DFT results

We ran rVV10 on a neutral missing S atom (V<sub>S</sub>) (next to 3 W) in TaWS<sub>2</sub>Se<sub>2</sub> [R3m, rhombohedral] (supercell of 24 atoms) and found that its N(E) within ~0.4 eV of E<sub>F</sub> is 0.433 states/eV per atom.

When lithium selenoindate (10-10) [R-3m, rhombohedral] (5.6 Å thick layer) is calculated with GGA-PBEsol, the calculated minimum vertical band gap is 0.538 eV. Measurements on bulk LiInSe2 (orthorhombic, Pna21) find a band gap of 2.86 eV (direct).

When a neutral vanadium-on-Zn antisite defect in V<sub>2</sub>ZnN [R-3m, rhombohedral] (supercell of 28 atoms) is calculated with HSE, the N(E) within ~0.4 eV of E<sub>F</sub> is 0.397 states/eV per atom.

We ran TM on SrHfPd<sub>2</sub> (110) [P4/mmm, tetragonal] (9.6 Å thick layer) (remark: doubtful: it includes the strain energy of another functional's geometry) and found that its surface formation energy is 1.09 J/m^2.

We ran rMS-RPBEl on Mo-site Pd (Pd<sub>Mo</sub>) in α-molybdenum diboride [P6/mmm, hexagonal] (4.17% Pd doping) and found that its N(E) within ~0.4 eV of E<sub>F</sub> is 0.416 states/eV per atom.

When a nanosheet of α-stannous selenide (2-layer slab) is calculated with rev-vdW-DF2, the electron affinity (EA) is 3.74 eV. As measured, SnSe (orthorhombic (GeS-type, Pnma)) has an electron affinity of 4.03 eV ((100) face, photoemission plus optical absorption).

We ran r²SCAN on the (100) surface of MnFe3Co2 [Cmmm] (7.9 Å film) and found that its average nearest-neighbor distance ⟨d<sub>NN</sub>⟩ is 2.429 Å, its film thickness measured between the outermost atomic centers is 6.431 Å and its closest atom–atom distance is 2.383 Å.

When a sheet of InGa2Te2Se [Cm] (2 layers) is calculated with optB88-vdW, the direction-averaged hole mass m<sub>h</sub> (harmonic mean) is 0.454 mₑ.

When Ta<sub>3</sub>V<sub>8</sub>Au [P3m1, trigonal] is calculated with HSE12, the K<sub>0</sub> is 214 GPa.

When MgV<sub>2</sub>O<sub>4</sub> [R3m, rhombohedral] is calculated with r²SCAN, the a is 5.880 Å and the cell length c is 14.75 Å.

When Rb substituting for Ba in BaCu3O4 [Cmmm] (1 in 4) is calculated with r²SCAN, the ΔE<sub>sub</sub> is 3.30 eV.

We ran r²SCAN on a (10-10)-oriented surface of Cs2UI6 [P-3m1, No. 164] (film 14.3 angstroms in thickness) and found that its electron affinity (EA) is 4.18 eV.

We ran r²SCAN on a neutral As vacancy (site 6 of 8) in In3Ga5As8 [R3m] (48-atom cell, from the pure elements) (remark: doubtful: the cells may differ in a second way, such as a distortion that only some of them made, so their differences needn't come from the stated change) and found that its formation enthalpy is 3.55 eV.

When Cu substituting for Ti in tetragonal PbTiO3 [P4mm] (1 in 8) is calculated with r²SCAN (remark: doubtful: the moment doesn't fit the electron count, so bands are partly filled on this k-mesh), the net spin magnetisation per cell is 2.852 μ_B and the largest single-site spin moment (m<sub>max</sub>) is 0.985 μ_B.

When W<sub>8</sub>Ir<sub>8</sub>MnCo<sub>15</sub> [Cm, monoclinic] is calculated with r2SCAN+rVV10, the N(E) within ~0.4 eV of E<sub>F</sub> is 0.568 states/eV per atom, the spin polarization near the Fermi level is 0.55 % and the largest single-site spin moment (m<sub>max</sub>) is 3.197 μ_B.

We ran HSE on a neutral missing Mg atom (V<sub>Mg</sub>) (site 3 of 3) in Mg<sub>3</sub>ZnO<sub>4</sub> [C2/m, monoclinic] (relative to the pure elements, supercell of 32 atoms) (remark: doubtful: it includes the strain energy of another functional's geometry) and found that its formation enthalpy is 9.46 eV.